First-principles data

PW91 predicts that SnSi3O8 (space group P2/m) has a volume of 9.1 Å³ per atom.
PBE predicts that Cd3In2GeO8 (space group Cm) (remark: doubtful: it includes the strain energy of another functional's geometry) has an energy of formation of -1.30 eV per atom.
PBE gives Mn2SeTe (space group P-6m2) a largest spin moment on one atom of 3.888 μB.
mBJ predicts that CdIn2Se4 (space group P-42m) (+1% biaxial strain in the (001) plane, other dimensions held) (remark: doubtful) has a hole mass (harmonic mean over directions) of 0.578 m_e.
PBE gives Li3CaMnP3 (space group R-3) a volume of 18.2 Å³ per atom.
LDA predicts that Cd3S2Te (space group P3m1) (-2% biaxial strain in the (0001) plane) has a lattice constant a of 4.143 Å, a lattice constant c of 10.60 Å, a density of 5.574 g/cm³, a mean distance to the nearest neighbour of 2.530 Å, a shortest distance from Te to its first shell of neighbours of 2.707 Å and a longest distance from Te to its first shell of neighbours of 2.766 Å.
PBE predicts that Dy9Ni2As4 (space group P4/mbm) has an energy of formation of -0.89 eV per atom.
PW91 gives fcc Ta a volume of 18.8 Å³ per atom. In the lab, Ta (P-421m) shows a volume of 18.44 Å³/atom (295 K, diffraction).